| Crystal | Space group | Case | observed | Functional | Remark | Cell volume per atom [A^3/atom] |
|---|---|---|---|---|---|---|
| Cu2O | Pn-3m | - | volume = 12.96 Å³/atom (diffraction) | N12 | - | 13 |
| Ru2NiAl3 | Cmmm | - | - | SevenNet-l3i5 (machine-learned potential) | - | 13 |
| B2NP | P-4m2 | under an applied pressure of 2 GPa | - | DFT-PBEsol | - | 9 |
| TiMoSi2C4 | P3m1 | at 16 GPa | - | DFT-r2SCAN | - | 11 |
| Sc3InN4 | Cmmm | (001) plane strained biaxially by +3% | - | DFT-PBEsol | - | 12 |
| ScAlO3 | P21/m | - | ScAlO3 (Pnma): volume = 9.30 Å³/atom (293 K, diffraction) | DFT-PBEsol | - | 12 |
| Sr2CrNbO6 | C2/m | +2% [010] uniaxial strain | - | PET-OMat-S+D3(BJ) (machine-learned potential) | not the ground state | 13 |
| ThTl2F6 | P-62m | - | - | SevenNet-l3i5 (machine-learned potential) | - | 18 |
| Nb9FeRu2 | C2/m | - | - | BEEF-vdW | - | 17 |
| AuTlI2Br2 | C2/c | - | - | vdW-DF-C09 | - | 33 |
| YTeH | P63/mmc | - | - | WC | - | 19 |
| WAg8 | I4/mmm | - | - | SevenNet-l3i5 (machine-learned potential) | - | 18 |
| MgTiAuZn | F-43m | - | - | PET-OMat-S (machine-learned potential) | - | 17 |
| ZnGaAsO | Pca21 | - | - | DFT-HSE06 | - | 17 |
| 6H-SiC | P63mc | (0001) plane strained biaxially by +0.8% | unstrained SiC (6-layer polytype, P63mc): volume = 10.36 Å³/atom (diffraction) | DFT-PBEsol | - | 11 |
| CoSn2 | I4/mcm | - | volume = 18.42 Å³/atom (diffraction) | DFT-PBEsol | - | 18 |
| Co2Al2Si | P-3m1 | +1% [0001] uniaxial strain | - | HISS | - | 12 |
| CrMoRu | Imma | - | - | DFT-HSE06 | - | 14 |
| CaWO4 | I41/a | -3% [001] uniaxial strain | unstrained CaWO4 (I41/a): volume = 13.04 Å³/atom (298 K, diffraction) | DFT-r2SCAN | - | 13 |
| Ba2Cu2HfS5 | C2/m | - | - | HISS | - | 22 |
| ScInAlN3 | P3m1 | - | - | DFT-r2SCAN | - | 11 |
| Li2CaMgBr4Cl2 | P1 | -2% uniaxial strain along [010] | - | PET-MAD-S 1.6+D3(BJ) (machine-learned potential) | - | 24 |
| CaGa3 | Pm-3m | - | - | DFT-r2SCAN | - | 20 |
| CuAgGaAlO4 | I-4 | - | - | DFT-PBEsol | - | 12 |